First-principles data

Formula  Symmetry  System  Functional  Remark  Result  measured
Cd$_{2}$SnSiAs$_{4}$  I$\bar{4}$2m, No. 121  $\mathrm{Ga_{Cd}}$, 1 in 8  r²SCAN  -  cell length a 5.881 Å; unit-cell parameter c 12.02 Å; ⟨d$_{NN}$⟩ (dopant site, 4-fold coordination) 2.490 Å; per-atom volume change ΔV/V$_{0}$ -0.420 %  -
MnCo3  R-3m  -  PBEsol  doubtful  cell length a 4.896 Å; unit-cell parameter c 17.77 Å; ρ 9.386 g/cm³; average nearest-neighbor distance ⟨d$_{NN}$⟩ 2.417 Å; minimum nearest-neighbour distance 2.411 Å  -
Cu$_{4}$Ag$_{3}$In$_{3}$Sn$_{2}$  Cm, No. 8  -  r²SCAN  -  cell length a 7.653 Å; unit cell dimension b 4.403 Å; unit-cell parameter c 14.28 Å; ρ 8.130 g/cm³; average nearest-neighbor distance ⟨d$_{NN}$⟩ 2.616 Å; mean bond length at the Ag site for 10-fold coordination 2.890 Å  -
In$_{5}$AlAs$_{5}$Sb  P3m1, No. 156  -  r²SCAN  -  cell length a 4.320 Å; unit-cell parameter c 21.24 Å  -
Ti$_{2}$OF$_{5}$  Imm2, No. 44  $\mathrm{Sc_{Ti}}$, 1 in 8  r²SCAN  -  cell length a 5.534 Å; unit cell dimension b 7.642 Å; unit-cell parameter c 5.534 Å; ⟨d$_{NN}$⟩ (dopant site, 6-fold coordination) 2.007 Å; per-atom volume change ΔV/V$_{0}$ 1.597 %  -
KScS2  R-3m  -  r²SCAN  -  cell length a 3.826 Å; unit-cell parameter c 21.77 Å  a = 3.811 Å (single crystal, single-crystal X-ray diffraction)
W$_{3}$VS$_{6}$Se$_{2}$  Imm2, No. 44  -  r2SCAN+D3(BJ)  -  cell length a 3.203 Å; unit cell dimension b 24.81 Å; unit-cell parameter c 5.546 Å  -
ScTeSe  Cmcm, No. 63  $\mathrm{P_{Te}}$, 8.33% P  r²SCAN  -  cell length a 4.050 Å; unit cell dimension b 14.64 Å; unit-cell parameter c 5.401 Å; ⟨d$_{NN}$⟩ (dopant site, 4-fold coordination) 2.662 Å; per-atom volume change ΔV/V$_{0}$ -1.514 %  -
Ir  P6$_{3}$/mmc, No. 194  -  r²SCAN  -  cell length a 2.721 Å; unit-cell parameter c 8.880 Å; ρ 22.43 g/cm³; average nearest-neighbor distance ⟨d$_{NN}$⟩ 2.720 Å; minimum nearest-neighbour distance 2.720 Å  Ir (cubic, Fm-3m): density = 22.5 g/cm³
Fr$_{2}$Ga$_{3}$  Cm, No. 8  -  r²SCAN  -  cell length a 8.914 Å; unit cell dimension b 17.29 Å; unit-cell parameter c 14.10 Å  -
Be2Zr  Cmmm  -  r²SCAN  -  cell length a 3.815 Å; unit cell dimension b 6.606 Å; unit-cell parameter c 3.250 Å; ρ 4.430 g/cm³; average nearest-neighbor distance ⟨d$_{NN}$⟩ 2.380 Å; mean bond length at the Zr site for 12-fold coordination 2.737 Å  Be2Zr (P6/mmm): density = 4.429 g/cm³ (X-ray density)
Y$_{2}$Sc$_{3}$InN$_{6}$  Pm, No. 6  -  r²SCAN  -  cell length a 4.686 Å; unit cell dimension b 4.688 Å; unit-cell parameter c 7.348 Å  -
Cu2HfSe3  P21/m  -  r2SCAN+D3(BJ)  -  cell length a 6.989 Å; unit cell dimension b 3.745 Å; unit-cell parameter c 9.937 Å  -
Ca4RuO6  R-3c  -  r²SCAN  -  cell length a 9.377 Å; unit-cell parameter c 11.09 Å; ρ 4.215 g/cm³; average nearest-neighbor distance ⟨d$_{NN}$⟩ 2.148 Å; mean bond length at the Ca site for 6-fold coordination 2.418 Å  -
MgSnPAs  Cc, No. 9  -  HSE06  -  cell length a 8.469 Å; unit cell dimension b 8.470 Å; unit-cell parameter c 7.191 Å; ρ 3.949 g/cm³; average nearest-neighbor distance ⟨d$_{NN}$⟩ 2.546 Å; β (conventional cell) 125.7 deg  -
cryolite (Na$_{3}$AlF$_{6}$)  -  $\mathrm{In_{Al}}$, 1 in 4  r²SCAN  -  cell length a 5.401 Å; unit cell dimension b 5.660 Å; unit-cell parameter c 9.480 Å; ⟨d$_{NN}$⟩ (dopant site, 6-fold coordination) 2.064 Å; per-atom volume change ΔV/V$_{0}$ 3.968 %  -